compound & space group & theory & theoretical energy band gap [eV] & measured \\
\hline
Ruddlesden–Popper Ba$_{3}$Zr$_{2}$O$_{7}$ & - & GW (G₀W₀@r2SCAN) & 5.19 & - \\
tetragonal CmSbSe & P4/nmm & HSE06 & 0.00 & - \\
orthorhombic Na$_{2}$SiP$_{2}$ & Ibam & HSE06 & 1.57 & - \\
rhombohedral Ga$_{2}$CrVO$_{6}$ (gallium chromium vanadium oxide) & R3 & HSE06 & 3.11 & - \\
Y2SiI2 & P-3m1 & HSE06 & 0.42 & - \\
hexagonal WO3 & P6/mmm & HSE06 & 1.75 & WO3 (P6/mmm): band gap = 2.81 eV (nanostructure, UV-vis diffuse reflectance) \\
orthorhombic MgBeB$_{14}$ (magnesium beryllium boride) & Imma & HSE06 & 1.63 & - \\
Cs4RbCuO2Se & P4/mmm & HSE06 & 2.07 & - \\